First-principles data

WMo3SeTe7 (space group #6) / PBE+D3(BJ) / a-axis length 6.238 Å / unit-cell edge length b 3.447 Å / c-axis length 13.31 Å / crystallographic density D_x 8.387 g/cm³ / average distance from each atom to its closest neighbor 2.708 Å / conventional-cell β 92.54 deg
NbVReWS8 (space group Pmm2) / r²SCAN+rVV10 / electronic DOS in a window of about ±0.4 eV centered on the Fermi energy 0.496 states/eV per atom
MoSTe (space group #164), under biaxial strain of +3% in the (0001) plane, other dimensions fixed / PET-OMAD-S+D3(BJ) (machine-learned potential) / strain energy per atom 24.21 meV atom⁻¹ / ⟨σ_∥⟩ (tension positive) 6.393 GPa
Cu4In3AlO8 (space group #12), biaxially strained by -0.75% in the (001) plane / PBEsol / strain energy per atom 1.250 meV atom⁻¹ / ⟨σ_∥⟩ (tension positive) -1.888 GPa
La2MnFeO6 (space group P4/mmm) / PBE / average volume per atom 11.7 Å^3/atom
HgZnSe2 (space group #156) / r²SCAN / a-axis length 4.169 Å / c-axis length 27.70 Å / crystallographic density D_x 6.753 g/cm³ / average distance from each atom to its closest neighbor 2.522 Å / shortest bond length from Hg to its first coordination sphere 2.635 Å / first-shell Hg bond distance (max.) 2.648 Å
B4 magnesium oxide, in the ZnO lattice / SevenNet-l3i5 (machine-learned potential) (remark: without LO-TO splitting) / top zone-centre optical mode 512 cm-1; vs observed: unstrained MgO (rocksalt, Fm-3m): highest zone-centre phonon = 396 cm⁻¹ (single crystal, 300 K, infrared spectroscopic ellipsometry)
SiGe3C4 (space group #215), +2% strain along the [001] axis, no transverse cell relaxation / PBE0@PBE / calculated E_g 3.02 eV